First-principles data

AgZn(SO$_{4}$)$_{2}$ [C2/m, No. 12] / PBEsol+U (remark: without LO-TO splitting) / highest phonon wavenumber at q = 0 (without LO–TO splitting) 1155 1/cm
SrZnSnSe4 [Ama2] / r2SCAN+rVV10 (remark: without LO-TO splitting) / highest phonon wavenumber at q = 0 (without LO–TO splitting) 270 1/cm
Cs2LiRuCl6 [P-3m1] / r2SCAN+rVV10 (remark: without LO-TO splitting) / highest phonon wavenumber at q = 0 (without LO–TO splitting) 352 1/cm
AuP$_{2}$O$_{6}$ [C2/c, No. 15] / r2SCAN meta-GGA (remark: without LO-TO splitting) / highest phonon wavenumber at q = 0 (without LO–TO splitting) 1272 1/cm
BaHfN$_{2}$ [I-42d, No. 122] / r2SCAN meta-GGA (remark: has imaginary modes; without LO-TO splitting) / highest phonon wavenumber at q = 0 (without LO–TO splitting) 818 1/cm
Zr$_{5}$Pb$_{3}$Si [P6$_{3}$/mcm, No. 193] / r2SCAN meta-GGA (remark: without LO-TO splitting) / highest phonon wavenumber at q = 0 (without LO–TO splitting) 362 1/cm
Ba$_{2}$CoRuO$_{6}$ [C2/m, No. 12] / r2SCAN+U (remark: without LO-TO splitting) / highest phonon wavenumber at q = 0 (without LO–TO splitting) 711 1/cm
Na2PtO3 [Fddd] / r2SCAN meta-GGA (remark: without LO-TO splitting) / highest phonon wavenumber at q = 0 (without LO–TO splitting) 587 1/cm
LiBaBO$_{3}$ [P2$_{1}$/c, No. 14] / r2SCAN meta-GGA (remark: without LO-TO splitting) / highest phonon wavenumber at q = 0 (without LO–TO splitting) 1294 1/cm
MnVF$_{4}$ [Cmmm, No. 65] / r2SCAN+U (remark: without LO-TO splitting) / highest phonon wavenumber at q = 0 (without LO–TO splitting) 486 1/cm
SbOF$_{3}$ [P-1, No. 2] / r2SCAN+rVV10 (remark: without LO-TO splitting) / highest phonon wavenumber at q = 0 (without LO–TO splitting) 872 1/cm
alpha-AgGaO$_{2}$ / r2SCAN meta-GGA (remark: without LO-TO splitting) / highest phonon wavenumber at q = 0 (without LO–TO splitting) 670 1/cm [lab value: highest zone-centre phonon 674 cm⁻¹ (3-layer polytype, powder, Raman)]
sulvanite-type Cu$_{3}$VSe$_{4}$ / r2SCAN meta-GGA (remark: without LO-TO splitting) / highest phonon wavenumber at q = 0 (without LO–TO splitting) 350 1/cm [lab value: Cu3VSe4 (P-43m): highest zone-centre phonon 345.8 cm⁻¹ (nanostructure, Raman at 633 nm)]
MgInGaSe$_{4}$ [I-4, No. 82] / r2SCAN+rVV10 (remark: without LO-TO splitting) / highest phonon wavenumber at q = 0 (without LO–TO splitting) 290 1/cm
Ag$_{2}$CdGeTe$_{2}$Se$_{2}$ [Fmm2, No. 42] / r2SCAN+rVV10 (remark: without LO-TO splitting) / highest phonon wavenumber at q = 0 (without LO–TO splitting) 247 1/cm
MgAgAs-type TiPtGe / r2SCAN meta-GGA (remark: without LO-TO splitting) / highest phonon wavenumber at q = 0 (without LO–TO splitting) 248 1/cm
Ti$_{2}$Si [P-62m, No. 189] / r2SCAN meta-GGA (remark: without LO-TO splitting) / highest phonon wavenumber at q = 0 (without LO–TO splitting) 468 1/cm
CaBi$_{2}$S$_{2}$F$_{4}$ [I4/mmm, No. 139] / r2SCAN meta-GGA (remark: has imaginary modes; without LO-TO splitting) / highest phonon wavenumber at q = 0 (without LO–TO splitting) 391 1/cm
InSiS$_{3}$ [C2/m, No. 12] / r2SCAN+rVV10 (remark: without LO-TO splitting) / highest phonon wavenumber at q = 0 (without LO–TO splitting) 581 1/cm
InPS$_{4}$ [I-4, No. 82] / r2SCAN meta-GGA (remark: without LO-TO splitting) / highest phonon wavenumber at q = 0 (without LO–TO splitting) 547 1/cm
Co$_{3}$(AsO$_{4}$)$_{2}$ [P2$_{1}$/c, No. 14] / r2SCAN+U (remark: without LO-TO splitting) / highest phonon wavenumber at q = 0 (without LO–TO splitting) 917 1/cm
MnSeO$_{3}$ [P2$_{1}$/c, No. 14] / r2SCAN+U (remark: without LO-TO splitting) / highest phonon wavenumber at q = 0 (without LO–TO splitting) 880 1/cm
Rb$_{2}$Cd(SeO$_{3}$)$_{2}$ [R-3m, No. 166] / r2SCAN meta-GGA (remark: without LO-TO splitting) / highest phonon wavenumber at q = 0 (without LO–TO splitting) 812 1/cm
La$_{3}$WO$_{7}$ [P2$_{1}$/m, No. 11] / r2SCAN+U (remark: without LO-TO splitting) / highest phonon wavenumber at q = 0 (without LO–TO splitting) 806 1/cm
HgZnTe2 [P-4m2] / r2SCAN+rVV10 (remark: without LO-TO splitting) / highest phonon wavenumber at q = 0 (without LO–TO splitting) 173 1/cm
KCaBe$_{2}$(BO$_{3}$)$_{2}$F [P-31c, No. 163] / r2SCAN meta-GGA (remark: without LO-TO splitting) / highest phonon wavenumber at q = 0 (without LO–TO splitting) 1270 1/cm
AgAuF5 [P-1] / r2SCAN meta-GGA (remark: without LO-TO splitting) / highest phonon wavenumber at q = 0 (without LO–TO splitting) 579 1/cm
Fe$_{2}$GeS$_{4}$ [Pnma, No. 62] / r2SCAN meta-GGA (remark: without LO-TO splitting) / highest phonon wavenumber at q = 0 (without LO–TO splitting) 412 1/cm
K$_{2}$Ge(IO$_{3}$)$_{6}$ [R-3, No. 148] / r2SCAN meta-GGA (remark: without LO-TO splitting) / highest phonon wavenumber at q = 0 (without LO–TO splitting) 818 1/cm
Sr9Ni7O21 [R-3c] / r2SCAN+U (remark: without LO-TO splitting) / highest phonon wavenumber at q = 0 (without LO–TO splitting) 696 1/cm
orthorhombic Nd$_{2}$TiO$_{5}$ / r2SCAN meta-GGA (remark: without LO-TO splitting) / highest phonon wavenumber at q = 0 (without LO–TO splitting) 846 1/cm
β-HfMo2O8 [C2/c] / r2SCAN meta-GGA (remark: without LO-TO splitting) / highest phonon wavenumber at q = 0 (without LO–TO splitting) 1026 1/cm